Computed values

## KNiSnO4 in Pnma
PBE+U results
a: 7.578 Å
cell length b: 6.305 Å
lattice parameter c: 9.382 Å

## Pd2GeSi in P21/m, -1.2% biaxial strain in the (001) plane
DFT (PBEsol) results
a: 5.598 Å
cell length b: 3.432 Å
lattice parameter c: 6.258 Å
density ρ: 8.660 g/cm3
mean nearest-neighbor separation: 2.446 Å
minimum first-shell distance around Pd: 2.417 Å

## KMnP in P4/nmm, P = 4 GPa
PET-OMat-S (machine-learned potential) results
remark: not the ground state; doubtful: it relaxed to a cell whose proportions differ from the given one's by over 8%
V/N: 20.6 Å^3/atom
expt.: KMnP (P4/nmm) at ambient pressure: volume = 23.36 Å³/atom (diffraction)

## CdI2-type PtO2, +3.6% biaxial strain in (0001), no Poisson relaxation
PET-MAD-S 1.6+D3(BJ) (machine-learned potential) results
remark: without LO-TO splitting
highest Γ-point phonon frequency: 535 cm^-1
expt.: unstrained PtO2 (α, P-3m1): highest zone-centre phonon = 560 cm⁻¹ (Eg, highest of Raman-active modes only, Raman scattering)

## VBr2 in P-3m1
HSEsol results
remark: not the ground state
calculated E_g: 3.56 eV

## Sr2Cu3InO7 in Pmmm, P = 8 GPa
r2SCAN meta-GGA results
V/N: 11.6 Å^3/atom

## AuCuAl2 in P-3m1
r2SCAN meta-GGA results
D(E) averaged from about 0.2 eV below to about 0.2 eV above E_F: 0.362 states/eV per atom
average band velocity magnitude at E_F: 10.20 10⁵ m/s

## β-tridymite SiO2, uniaxially strained by +2.4% along [11-20]
DFT-LDA results
calculated E_g: 5.23 eV
expt.: unstrained SiO2 (quartz, P3121): band gap = 9.0 eV (approximate)

## Al4PN3 in Cm
r²SCAN+D4 results
conduction-band effective mass: 0.29 m_0

## InAlPAs in P3m1
PBE+D3 results
remark: doubtful: it includes the strain energy of another functional's geometry
ΔH_f: -0.35 eV per atom

## Nb5B6 in Cmmm
DFT (PBEsol) results
V/N: 10.6 Å^3/atom

## AlBN2 in P-62m, P = 4 GPa
DFT-LDA results
calculated minimum direct band gap: 2.221 eV

## InLiO in P-42m
MACE-MPA-0 (machine-learned potential) results
lowest Γ-point phonon frequency excluding acoustic modes (imaginary reported as negative): -218.9 cm^-1

## Ba3Sn2 in P43212, uniaxially strained by +1% along [001]
PBE0@PBE results
calculated minimum direct band gap: 1.620 eV

## CaTi2GeO6 in Fm-3m, on the lattice of CaTi2SnO6
DFT (PBEsol) results
remark: doubtful
hole effective mass m_h* harmonically averaged over directions: 1.293 m_0

## Mg3Hg3Zn2Se8 in Cmm2
DFT-LDA results
hole effective mass m_h* harmonically averaged over directions: 0.215 m_0

## β-GaAlO3, under biaxial strain of -1.2% in the (010) plane
DFT (PBE) results
maximum distance from Al to its first-shell neighbors: 2.026 Å
strain along the (010) plane normal: 0.611 %

## W2MoO9 in P-3m1, +3.6% biaxial strain in the (0001) plane
DFT (PBE) results
total energy per atom referenced to zero strain: 30.53 meV atom⁻¹
⟨σ_∥⟩ (tension positive): 9.895 GPa

## InGaZnO4 in R3m
PET-OMat-S+D3(BJ) (machine-learned potential) results
V/N: 12.0 Å^3/atom

## 3C-SiC, under biaxial strain of +1% in the (111) plane
HSE06@PBE results
calculated minimum direct band gap: 5.663 eV
expt.: unstrained SiC (3C, F-43m): smallest direct gap = 6.0 eV (298 K)

## CdI2-type SnSe2, +2.4% biaxial strain in (0001), no Poisson relaxation
PBE+D3(BJ) results
lowest Γ-point phonon frequency excluding acoustic modes (imaginary reported as negative): 121.4 cm^-1

## CdSiMoO6 in P312, uniaxially strained by +3.6% along [1-100]
BLYP results
V/N: 12.2 Å^3/atom

## NbMoSe2S2 in P3m1, 20% unlike-species pairs, P3m1 ordering
DFT-LDA results
ΔH_f: -0.98 eV per atom

## Al2B4N5P in Cm
rVV10 results
calculated E_g: 0.00 eV

## HfSnSSe3, ultrathin sheet, biaxial in-plane strain ε = +1.5%
DFT (PBE) results
total energy per atom referenced to zero strain: 1.487 meV atom⁻¹
mean in-plane 2D stress (positive = tensile): 0.389 N/m

## KLiZrN2 in P-4m2
PET-OMat-S (machine-learned potential) results
remark: without LO-TO splitting
highest Γ-point phonon frequency: 575 cm^-1

## Sc2TaBiO8 in I-4
r2SCAN meta-GGA results
ΔH_f: -2.76 eV per atom

## WMo3 in R-3m, uniaxial ε_[1-100] = +2.4%, ε_⊥ = 0
EAM (force field) results
total energy per atom referenced to zero strain: 12.42 meV atom⁻¹
uniaxial stress (tension positive): 10.26 GPa

## Sn2Ge3Si3 in Cm, uniaxially strained by +1% along [100]
GFN1-xTB (tight binding) results
V/N: 25.2 Å^3/atom

## omeiite (OsAs2)
r2SCAN meta-GGA results
lowest Γ-point phonon frequency excluding acoustic modes (imaginary reported as negative): 138.5 cm^-1

## MgGa2GeN4 in I-4
GLLB-SC results
hole effective mass m_h* harmonically averaged over directions: 0.609 m_0

## GaAl5P6 in Pm
r2SCAN meta-GGA results
remark: doubtful: it includes the strain energy of another functional's geometry
ΔH_f: -0.71 eV per atom